Computed values

We ran DFT (PBEsol) on wurtzite ZnS (P63mc) and found that its bulk modulus is 79 GPa. Experimentally, it has a bulk modulus of 76 GPa (single crystal).

We ran MACE-MPA-0+D3(BJ) (machine-learned potential) on La3NbO7 (Pnma) and found that its bulk modulus is 107 GPa.

We ran SevenNet-0 (machine-learned potential) on HfSiC2 (R3m, #160) and found that its bulk modulus is 190 GPa.

When ordered MoS0.5Se1.25Te0.25 (P3m1, #156) is calculated with GFN1-xTB (tight binding) (remark: doubtful: it relaxed to a cell whose proportions differ from the given one's by over 8%), the bulk modulus is 49 GPa.

We ran r2SCAN meta-GGA on GaRhZr (Pnma, #62) and found that its bulk modulus is 158 GPa.

We ran PET-MAD-S 1.6 (machine-learned potential) on HgPb3Te4 (P4/mmm, #123) and found that its bulk modulus is 39 GPa.

We ran PET-MAD-S 1.6 (machine-learned potential) on strontium hexafluorogermanate (R-3m, #166) and found that its bulk modulus is 66 GPa.

When Nb3S2 (I4/mmm, #139) is calculated with vdW-DF2, the bulk modulus is 63 GPa.

We ran BEEF-vdW on Sr2SeI2 (R-3m, #166) (with the lattice vectors of Sr2TeI2) and found that its bulk modulus is 7 GPa.

When Ba2Lu2O5 (P4/mmm) is calculated with r2SCAN meta-GGA, the bulk modulus is 105 GPa.

When ordered Ga0.5Al0.5As0.5Sb0.5 (P3m1, #156) is calculated with PET-OMAD-S (machine-learned potential), the bulk modulus is 54 GPa.

When Cu4Pt5Mo (P4/mmm, #123) is calculated with EAM (force field), the bulk modulus is 195 GPa.

We ran DFT (PBEsol) on InAl4Sb4As (I-4) and found that its bulk modulus is 55 GPa.

We ran MACE-MPA-0 (machine-learned potential) on Ba3GeO5 (P-43m) and found that its bulk modulus is 68 GPa.

When Ba5As2OSe (P4/mmm, #123) (with the lattice vectors of Ba5Sb2OSe) is calculated with r2SCAN meta-GGA, the bulk modulus is 28 GPa.

When YbTlS2 (P63/mmc, #194) is calculated with r2SCAN meta-GGA, the bulk modulus is 53 GPa.

We ran DFT (PBEsol) on Cu3Co2 (R-3m, #166) and found that its bulk modulus is 193 GPa.

When RuNi2Ge4 (R-3m) is calculated with PET-OMat-S (machine-learned potential), the bulk modulus is 133 GPa.

We ran PET-OMat-S (machine-learned potential) on BiRbS2 (R-3m, #166) and found that its bulk modulus is 38 GPa.

We ran HSE06 hybrid DFT on Al2SiO5 (Cmcm, #63) and found that its bulk modulus is 239 GPa. Experiment gives Al2SiO5 (phase not stated) a bulk modulus of 156 GPa.

When cadmium pyroniobate (C2/m, #12) is calculated with MACE-MPA-0 (machine-learned potential), the bulk modulus is 71 GPa.

We ran HSE06 hybrid DFT on ordered Cs1.5K0.5AgAs (Pm, #6) (with the lattice vectors of Cs3KAg2P2) and found that its bulk modulus is 22 GPa.

We ran DFT (PBEsol) on Zr3GeP (Cmcm, #63) and found that its bulk modulus is 121 GPa.

When ZnAg2SiSSe3 (Cm, #8) is calculated with GAM, the bulk modulus is 42 GPa.

We ran DFT (PBEsol) on Ru5Au (P4/mmm) (on the lattice of Pt5Au) and found that its bulk modulus is 161 GPa.

We ran r2SCAN meta-GGA on ZrHf5S3 (R3, #146) and found that its bulk modulus is 137 GPa.

We ran DFT (PBEsol) on CuMgSe2 (P-6m2, #187) and found that its bulk modulus is 63 GPa.

When ordered Ga0.5Al0.5Bi (Ama2, #40) is calculated with MACE-MPA-0 (machine-learned potential), the bulk modulus is 46 GPa.

We ran SevenNet-l3i5 (machine-learned potential) on ordered Mg0.5Cd0.5O (P4/nmm, #129) and found that its bulk modulus is 135 GPa.

We ran DFT (PBEsol) on RaP2O6 (P-31m, #162) and found that its bulk modulus is 143 GPa.

We ran DFT-LDA on ZnLiBN2 (I-4m2, #119) and found that its bulk modulus is 107 GPa.

When Al6CoLa (P4/mmm, #123) (with the lattice vectors of LaCoGa6) is calculated with r2SCAN meta-GGA, the bulk modulus is 105 GPa.